crystal	symmetry	case	lab value	theory	remark	volume [Å³ per atom]
corundum-type In2O3	R-3c	-0.5% biaxial strain in the (10-10) plane	unstrained In2O3 (R-3c): volume 12.61 Å³/atom (diffraction)	SevenNet-0 (machine-learned potential)	-	13.2
SnCu	P4/nmm	-	SnCu (P63/mmc): volume 19.33 Å³/atom (diffraction)	LDA	-	17.8
SrFe2ZrO6	#44	+1% equibiaxial strain in (001)	-	PBEsol	-	10.9
MgCo3O4	#156	-	-	BLYP	not the ground state	12.3
InGaN2	#156	-	-	MACE-MPA-0 (machine-learned potential)	-	13.8
Zr3Sn3N8	R3	-	-	PBEsol	-	15.3
CsLiTaNbO6	#160	-	-	PBEsol	-	13.3
CdS	P63mc	-	CdS (F-43m): volume 24.81 Å³/atom (diffraction)	LDA	-	24.4
Pb2TiSnO6	I4mm	+1.5% biaxial strain in the (001) plane	-	revPBE	-	15.7
WSeS (tungsten sulfide selenide)	#187	under uniaxial strain of -0.75% in the [11-20] direction	-	PBE+D3(BJ)	-	18.5
Mg3SSeTe	#156	-	-	PBEsol	-	27.1
Ni6Al7In2	#146	-	-	PET-OMAD-S (machine-learned potential)	-	14.3